Computed values

[r²SCAN] Ti3Co2PdSi3 (space group Amm2): mass density = 6.225 g/cm³, average nearest-neighbour interatomic distance = 2.403 Å, a = 3.728 Å, b-axis length = 10.38 Å, lattice constant c = 6.234 Å, ⟨d⟩ from the Pd site to its 12 NNs = 2.709 Å
[HSE06] RbAgF6 (space group R-3): mass density = 3.803 g/cm³, a = 7.782 Å, lattice constant c = 7.676 Å
[r²SCAN] Ti4SnSiC2 (space group P-6m2): mass density = 5.422 g/cm³, average nearest-neighbour interatomic distance = 2.298 Å, a = 3.111 Å, lattice constant c = 13.24 Å, ⟨d⟩ from the Sn site to its 12 NNs = 3.030 Å
[r²SCAN] V2Ta2Mo3 (space group C2/m): mass density = 11.38 g/cm³, average nearest-neighbour interatomic distance = 2.676 Å, a = 9.521 Å, b-axis length = 4.399 Å, lattice constant c = 5.278 Å, cell angle beta (conventional cell) = 97.16 deg
[PBEsol] Ba2MnWO6 (space group I4/mmm) (remark: not the ground state): mass density = 7.517 g/cm³, average nearest-neighbour interatomic distance = 2.140 Å, a = 5.752 Å, lattice constant c = 8.139 Å, ⟨d⟩ from the Ba site to its 8 NNs = 2.878 Å
[r2SCAN+rVV10] W2Se3Te (space group P3m1): mass density = 9.244 g/cm³, average nearest-neighbour interatomic distance = 2.570 Å, a = 3.362 Å, lattice constant c = 13.44 Å, ⟨d⟩ from the W site to its 6 NNs = 2.584 Å
[r²SCAN] Cs2WBr4I2 (space group I4/mmm): mass density = 4.997 g/cm³, average nearest-neighbour interatomic distance = 2.889 Å, a = 7.906 Å, lattice constant c = 10.88 Å, ⟨d⟩ from the W site to its 6 NNs = 2.608 Å
[PBEsol] Fe3CoS6 (space group R-3): mass density = 5.077 g/cm³, average nearest-neighbour interatomic distance = 2.183 Å, a = 5.690 Å, lattice constant c = 14.66 Å, ⟨d⟩ from the Co site to its 6 NNs = 2.253 Å
[r²SCAN] NaCl-type ScP: mass density = 3.342 g/cm³, average nearest-neighbour interatomic distance = 2.662 Å, a = 5.324 Å, ⟨d⟩ from the Sc site to its 6 NNs = 2.662 Å; vs expt.: density = 3.28 g/cm³ (X-ray), a = 5.312 Å (diffraction)
[PBEsol] Li3VO4 (space group C2/m): mass density = 3.435 g/cm³, average nearest-neighbour interatomic distance = 1.912 Å, a = 9.554 Å, b-axis length = 2.853 Å, lattice constant c = 4.936 Å, cell angle beta (conventional cell) = 102.7 deg
[HSE06] Cs2Li2HfS4 (space group C222): mass density = 3.701 g/cm³, average nearest-neighbour interatomic distance = 2.694 Å, a = 6.157 Å, b-axis length = 13.92 Å, lattice constant c = 6.142 Å, ⟨d⟩ from the Li site to its 4 NNs = 2.540 Å
[r²SCAN] InAl4N2As3 (space group R3m): mass density = 4.286 g/cm³, average nearest-neighbour interatomic distance = 2.206 Å, a = 3.689 Å, lattice constant c = 46.89 Å, first-shell ⟨d⟩ at the Al site = 2.292 Å
[r²SCAN] Li3SbTe4 (space group Cmmm): mass density = 5.266 g/cm³, average nearest-neighbour interatomic distance = 2.985 Å, a = 6.770 Å, b-axis length = 11.99 Å, lattice constant c = 5.073 Å, ⟨d⟩ from the Li site to its 6 NNs = 3.020 Å
[r²SCAN] ReFeCoGe (space group F-43m): mass density = 12.45 g/cm³, average nearest-neighbour interatomic distance = 2.530 Å, a = 5.842 Å, ⟨d⟩ from the Re site to its 8 NNs = 2.530 Å
[r²SCAN] PtCo3Al4 (space group P4/mmm): mass density = 8.276 g/cm³, average nearest-neighbour interatomic distance = 2.479 Å, a = 2.801 Å, lattice constant c = 12.27 Å, ⟨d⟩ from the Pt site to its 8 NNs = 2.681 Å
[HSE06+D3] CrCl2 (space group Cmc21) (remark: not the ground state): mass density = 2.871 g/cm³, average nearest-neighbour interatomic distance = 2.387 Å, a = 3.465 Å, b-axis length = 7.069 Å, lattice constant c = 11.61 Å, ⟨d⟩ from the Cl site to its 2 NNs = 2.387 Å; vs expt.: CrCl2 (Pnnm): density = 2.9 g/cm³ (298 K)
[r2SCAN+rVV10] 1T-WS2: mass density = 7.582 g/cm³, average nearest-neighbour interatomic distance = 2.419 Å, a = 3.229 Å, lattice constant c = 6.014 Å, shortest interatomic distance involving W = 2.419 Å; vs expt.: WS2 (C7, P63/mmc): density = 7.5 g/cm³
[r²SCAN] Sr2ZrRuO6 (space group Fm-3m): mass density = 5.877 g/cm³, average nearest-neighbour interatomic distance = 2.155 Å, a = 8.061 Å, ⟨d⟩ from the Ru site to its 6 NNs = 1.970 Å
[HSE06] Cd3HgZn4Se8 (space group R3m): mass density = 5.700 g/cm³, average nearest-neighbour interatomic distance = 2.525 Å, a = 4.181 Å, lattice constant c = 82.61 Å, ⟨d⟩ from the Se site to its 4 NNs = 2.570 Å
[PBEsol] CoNi5 (space group Cmmm): mass density = 9.397 g/cm³, average nearest-neighbour interatomic distance = 2.438 Å, a = 3.458 Å, b-axis length = 10.40 Å, lattice constant c = 3.464 Å, ⟨d⟩ from the Co site to its 12 NNs = 2.443 Å
[r2SCAN+rVV10] NiTa2Se6 (space group C2/m): mass density = 7.553 g/cm³, average nearest-neighbour interatomic distance = 2.447 Å, a = 12.65 Å, b-axis length = 3.391 Å, lattice constant c = 10.41 Å, cell angle beta (conventional cell) = 118.3 deg
[r2SCAN+D3(BJ)] Sr3Bi2O4Te2 (space group R-3m): mass density = 6.962 g/cm³, average nearest-neighbour interatomic distance = 2.685 Å, a = 3.837 Å, lattice constant c = 56.13 Å, ⟨d⟩ from the O site to its 6 NNs = 2.635 Å
[r²SCAN] SrAuSi2 (space group Cmcm): mass density = 6.692 g/cm³, average nearest-neighbour interatomic distance = 2.689 Å, a = 4.518 Å, b-axis length = 17.91 Å, lattice constant c = 4.180 Å, ⟨d⟩ from the Au site to its 5 NNs = 2.552 Å
[PBEsol] NpFe2Si2 (space group I4/mmm): mass density = 9.492 g/cm³, average nearest-neighbour interatomic distance = 2.401 Å, shortest Si–neighbor distance in the first coordination shell = 2.247 Å